CaH2 (space group P4_2/mnm) by HSE06 => calculated min. direct gap 4.097 eV, optical transition energy (median) 8.102 eV, E − E(P63/mmc) 47.74 meV per atom
Lu2S3 (space group Pnma), uniaxial strain ∥ [001]: +1% by PET-OMat-S (machine-learned potential) => average volume per atom 20.4 Å³/atom
anticotunnite Li2O, +3% equibiaxial strain in (100), other strain components zero by HSE06 => conduction-band effective mass 0.73 mₑ
Mn3Pt2Fe3 (space group R-3m) by PBEsol (remark: not the ground state) => electronic DOS in a window of about ±0.2 eV centered on the Fermi energy 1.056 states/eV per atom, near-EF spin polarization 6.94 %, highest spin magnetic moment among all atomic sites 3.098 μB
Xe (space group P6_3/mmc) by HSE06+D3 (remark: without LO-TO splitting) => highest optical phonon frequency at Γ 32 cm^-1
ST12 C by B1WC => calculated electronic band gap 6.21 eV [measured: C (diamond, Fd-3m): band gap 5.45 eV]
Sn3PbO8 (space group Pm), +1% biaxial strain in the (001) plane by HSE06 => calculated min. direct gap 1.947 eV, optical transition energy (median) 8.976 eV
MnPtCuAl (space group F-43m), spins up-up-down-down by PBEsol => net magnetic moment μ 0.00 μ_B/atom
Au4Ag4Cd (space group I4/mmm) by HSE06 => electronic DOS in a window of about ±0.2 eV centered on the Fermi energy 0.239 states/eV per atom
Fe7Mo6 (space group R-3m) by r2SCAN (remark: doubtful: it includes the strain energy of another functional's geometry) => heat of formation 0.19 eV per atom
Ba2OTe (space group P4/nmm), -3% biaxial strain in the (001) plane, other dimensions held by HSE06 => average nearest-neighbour interatomic distance 2.746 angstrom, distance from barium to the closest atom in its first coordination shell 2.436 angstrom, maximum first-shell bond length around barium 2.623 angstrom
IrRu4Ni3 (space group P2/m) by MACE-MPA-0 (machine-learned potential) => lowest optical-branch frequency at the BZ center (negative for an imaginary mode) 65.37 cm^-1
In4GaB2Sb7 (space group Imm2) by MACE-MPA-0 (machine-learned potential) (remark: without LO-TO splitting) => highest optical phonon frequency at Γ 451 cm^-1
MoAu3Te4 (space group P-43m) by LDA => net magnetic moment μ 0.07 μ_B/atom
Sc5RhPd4 (space group P4/mmm), +2% equibiaxial strain in (100), other strain components zero by MACE-MPA-0 (machine-learned potential) => strain energy 9.679 meV per atom, mean in-plane stress σ∥ (positive = tensile) 4.134 GPa
PdPtAu7 (space group P-31m) by EAM (force field) => bulk modulus B 172 GPa
Ge5Si5C2 (space group Cm), +2.4% uniaxial strain along [010], other dimensions held by r2SCAN => average nearest-neighbour interatomic distance 2.152 angstrom, distance from silicon to the closest atom in its first coordination shell 1.977 angstrom, maximum first-shell bond length around silicon 2.485 angstrom
CoNiSi2 (space group P21) by r2SCAN => average volume per atom 10.8 Å³/atom
CuCoF4 (space group Immm) by PBEsol => heat of formation -1.59 eV per atom
CeLi2Au3 (space group P4/mmm) by HSEsol => electronic DOS in a window of about ±0.2 eV centered on the Fermi energy 0.497 states/eV per atom
PMCA Ag2ZnSnS4 (space group P-42m), P-42m order with 67% unlike pairs by r2SCAN => calculated electronic band gap 0.67 eV
ZrFe4Al8 (space group I4/mmm), under 5 GPa by r2SCAN => aggregate shear-wave velocity VS 4.617 km s⁻¹, elastic Debye temperature θD 637.0 K
LiRhSi2O6 (space group R3) by CHGNet 0.3.0 (machine-learned potential) (remark: without LO-TO splitting) => highest optical phonon frequency at Γ 763 cm^-1
KLiAuAs (space group R3m), same cell size and shape as KLiTlAs by HSE06 => calculated electronic band gap 0.00 eV
Hf4Zr2FeAs2 (space group Amm2), uniaxial strain ∥ [010]: -2% by PBEsol => electronic DOS in a window of about ±0.2 eV centered on the Fermi energy 0.908 states/eV per atom, strain energy 4.199 meV per atom, longitudinal stress in uniaxial tension (+) or compression (−) -3.374 GPa
V3Ag2 (space group I4/mmm) by PBEsol => electronic DOS in a window of about ±0.2 eV centered on the Fermi energy 0.786 states/eV per atom, shear modulus (VRH average) 51.85 GPa, Hill-averaged Young's modulus 139.9 GPa, elastic modulus C11 247.2 GPa, elastic modulus C12 109.2 GPa, elastic modulus C13 133.7 GPa
Ce3Co2Zn2 (space group C2/m), on the lattice of La3Co2Zn2 by PBEsol => calculated electronic band gap 0.00 eV
LaMn2Al5 (space group I4/mmm), same cell size and shape as HfMn2Al5 by PBEsol => electronic DOS in a window of about ±0.4 eV centered on the Fermi energy 0.580 states/eV per atom, highest spin magnetic moment among all atomic sites 1.962 μB
MnFe2PdNi2 (space group Pmmm), under 1.5 GPa by r2SCAN => electronic DOS in a window of about ±0.4 eV centered on the Fermi energy 0.611 states/eV per atom, highest spin magnetic moment among all atomic sites 3.529 μB
double perovskite Ba2MnWO6 by HSEsol (remark: not the ground state) => highest spin magnetic moment among all atomic sites 4.551 μB [measured: ordered moment 4.5 μB (cubic double perovskite, for Mn, 2 K, neutron powder diffraction)]
Pt3In (space group I4/mmm) by r2SCAN => electronic DOS in a window of about ±0.2 eV centered on the Fermi energy 0.832 states/eV per atom, mean carrier speed at the Fermi energy 3.631 10⁵ m/s
Cs2ReF2I4 (space group I4/mmm) by r2SCAN => highest spin magnetic moment among all atomic sites 2.546 μB